Calculated properties

At the r²SCAN level, rock-salt InN in Fm-3m shows a volume per atom of 13 Å^3/atom. Measurements on InN (P63mc) find a volume of 15.39 Å³/atom (diffraction). At the PET-OMAD-S+D3(BJ) (machine-learned potential) level, HgAl2Te4 in No. 82 (P = 2 GPa) shows a volume per atom of 28 Å^3/atom.